crystal & space group & case & theory & remark & result & experiment \\
\hline
In2Al5As4P3 & R3m & - & DFT (PBEsol) & - & formation energy -0.38 eV/atom & - \\
Si3C & P-3m1 & - & GFN1-xTB (tight binding) & - & lowest optical phonon at the zone centre (negative if imaginary) 48.94 cm⁻¹ & - \\
Ti3C2Si MAX phase & - & - & HISS & - & volume 11.7 Å³/atom & volume = 12.06 Å³/atom (diffraction) \\
cubic Fe3Si & Fm-3m & -2.4% axial strain in the [001] direction & HISS & doubtful & volume 12.2 Å³/atom & unstrained Fe3Si (Fm-3m): volume = 11.34 Å³/atom (diffraction) \\
monoclinic Li2TeIBr5 & Cm & +1% axial strain in the [100] direction & ωB97X & - & calculated band gap 6.66 eV & - \\
rhombohedral FeLa2KO6 & R-3 & - & optPBE-vdW & - & volume 14.6 Å³/atom & - \\
monoclinic TlOsOCl4 & C2/m & (100) biaxial strain, ε = +3% & rVV10 & - & lowest optical phonon at the zone centre (negative if imaginary) 31.96 cm⁻¹ & - \\
BaPt2Zn2 & I4/mmm & - & DFT (r2SCAN) & - & calculated band gap 0.00 eV & - \\
tetragonal AgPtPd2 & P4/mmm & - & DFT-LDA & without LO-TO splitting & highest zone-center phonon 217 cm-1 & - \\
tetragonal AgPdLu2 & P4/mmm & +1% axial strain in the [110] direction & WC & doubtful & density of states within about 0.2 eV of the Fermi level 0.570 states/eV per atom; mean Fermi velocity 6.539 10⁵ m/s & - \\
Sc3Zn2Ga & P-3m1 & +1.6% biaxial strain in the (0001) plane, other dimensions held & hybrid DFT (HSE06) & without LO-TO splitting & highest zone-center phonon 230 cm-1 & - \\
VF5 & Cc & at 2 GPa & r²SCAN+D3(BJ) & - & lattice constant c 7.452 Å; density 3.244 g/cm³; mean distance to the nearest neighbour 1.719 Å; longest distance from F to its first shell of neighbours 1.732 Å & - \\
rhombohedral SnLa2MgO6 & R-3 & +2.4% axial strain in the [0001] direction & DFT (r2SCAN) & - & lowest optical phonon at the zone centre (negative if imaginary) -54.19 cm⁻¹; mean electronic relative permittivity 4.265; long-wavelength refractive index (mean over directions) 2.065; birefringence (extraordinary less ordinary index) -0.069 & - \\
cubic Cs6OTe2 & Fm-3m & - & hybrid DFT (HSE06) & - & volume 43.8 Å³/atom & - \\
rhombohedral In2SnSe4 & R-3m & - & hybrid DFT (HSE06) & doubtful: it includes the strain energy of another functional's geometry & formation energy -0.53 eV/atom & - \\
orthorhombic TiBaF6 & Cmme & - & DFT (PBEsol) & doubtful: two programs disagree under PBEsol & lowest optical phonon at the zone centre (negative if imaginary) -92.26 cm⁻¹ & - \\
Mn2AlGe & I4mm & - & DFT (PBEsol) & - & density of states within about 0.2 eV of the Fermi level 0.630 states/eV per atom; mean Fermi velocity 2.030 10⁵ m/s; shear modulus (Hill average) 97.48 GPa; Young's modulus (Hill average) 245.1 GPa; elastic constant C11 328.4 GPa; elastic constant C12 58.23 GPa & - \\
rhombohedral Al2GaIn2Sb5 & R3m & - & hybrid DFT (HSE06) & - & calculated band gap 0.62 eV & - \\
monoclinic Mg2Ge2PAs3 & C2 & - & LMBJ & - & hole mass (harmonic mean over directions) 0.292 m_e & - \\
trigonal AlGa2Pt2 & P-3m1 & with the lattice vectors of Ni2Ga2Al & DFT (PBEsol) & - & resistivity times mean free path, ρλ (along c) 19.68 10⁻¹⁶ Ω m² & - \\
tetragonal Be2BaN2 & I4/mcm & - & MN12-SX & - & calculated smallest direct gap 2.165 eV & - \\
orthorhombic Nb & Fddd & at 6 GPa & WC & - & density of states within about 0.2 eV of the Fermi level 1.062 states/eV per atom; mean Fermi velocity 5.860 10⁵ m/s & - \\
hexagonal Mn2CuAgO4 & P-6m2 & - & DFT (r2SCAN) & not the ground state & formation energy -1.43 eV/atom & - \\
monoclinic Al4In2Se3S3 & Cm & - & r²SCAN+D3(BJ) & - & highest zone-centre vibration of the computed cell 466.5 cm⁻¹; energy of mixing from InAl2S3 and InAl2Se3 in the C2/m structure -5.400 meV/atom & - \\
hexagonal PdCaO3 & P6322 & - & DFT (r2SCAN) & - & formation energy -1.68 eV/atom & - \\
tetragonal Pb4C3Ge & I-42m & - & vdW-DF-cx & - & formation energy 1.29 eV/atom & - \\
Na3AuO & Pm-3m & - & TASK & - & calculated band gap 2.24 eV & - \\
trigonal RuNaF6 & P312 & - & SCAN & - & calculated band gap 2.13 eV & - \\
tetragonal Ni5GeSi & P4/mmm & - & AM05 & - & volume 11.4 Å³/atom & - \\
rhombohedral InScSb2S6 & R3m & - & r²SCAN+rVV10 & - & electron effective mass 0.68 m_e & - \\
Mg2HfZr7Zn2 & I4mm & +1% uniaxial strain along [001] & hybrid DFT (HSE06) & - & calculated band gap 0.00 eV & - \\
K4CaSnSe2Te2 & Pm & - & r²SCAN+rVV10+SOC & - & formation energy -1.16 eV/atom & - \\